formula  symmetry  method  remark  formation energy per atom [eV/atom]  observed
trigonal BaBe2P2  P-3m1, trigonal  BEEF-vdW  -  -0.60  -
tetragonal TaV3P2  I4mm, tetragonal  MS-B86bl  -  -0.74  -
orthorhombic BaSi  Pnma, orthorhombic  r2SCAN+SOC  -  -0.52  BaSi (Cmcm): formation enthalpy -100.2 kJ/mol, or -0.5193 eV/atom (powder, Knudsen effusion vapour pressures)
trigonal InGa2Al3Sb6  P3m1, trigonal  r²SCAN  -  -0.23  -
orthorhombic CoSbS  Pca2_1, orthorhombic  MS1  -  -0.41  -
tetragonal CaC2  P4_2/mnm, tetragonal  r2SCAN+rVV10  -  -0.13  CaC2 (C11, I4/mmm): formation enthalpy -59.8 kJ/mol (298 K)
monoclinic Bi2AsSeS  C2/m, monoclinic  SevenNet-l3i5 (machine-learned potential)  -  -0.22  -
MoWO3  R3c  GGA-PBEsol  -  -1.73  -
La2ScSi2  Immm  optB86b-vdW  doubtful: it includes the strain energy of another functional's geometry  -0.68  -
AlPS3  C2/m  HSE06+D3(BJ)  -  -0.69  -
rhombohedral CdAlSbTe  R3m, rhombohedral  PET-OMAD-S+D3(BJ) (machine-learned potential)  -  -0.15  -
cubic Ti2NbCu  Fm-3m, cubic  AM05  -  0.01  -
tetragonal TaGe  I4_1md, tetragonal  SevenNet-l3i5 (machine-learned potential)  doubtful: it relaxed to a cell whose proportions differ from the given one's by over 8%  -0.19  -
orthorhombic ordered Mg0.75Zn0.25O  Pmmm, orthorhombic  r²SCAN  -  -2.67  -
trigonal ordered Sr0.5Ca0.5AuGa  P-3m1, trigonal  DFT-LDA  doubtful: it includes the strain energy of another functional's geometry  -0.69  -
rhombohedral ordered In0.25Al0.75As0.5Sb0.5  R3m, rhombohedral  PET-MAD-S 1.6 (machine-learned potential)  -  -0.37  -
cubic TiPdGe  F-43m, cubic  GGA-PBEsol  -  -0.67  -
Cu4Pt  C2/m  GGA-PBEsol  doubtful: it relaxed to a cell whose proportions differ from the given one's by over 8%  -0.09  -
HfNb2C3  P-3m1  BEEF-vdW  -  -0.75  -
CaPtSi  P4/nmm  GAM  -  -0.53  -
orthorhombic Ga2AlP3  Cmc2_1, orthorhombic  GGA-PBEsol  -  -0.46  -
tetragonal ZrTiZn  P4/mmm, tetragonal  HSE  -  -0.15  -
PbCd4SeTe4  I4/mmm  r²SCAN  -  -0.45  -
trigonal KLiGeF6  P312, trigonal  r2SCAN+D3(BJ)  -  -2.99  -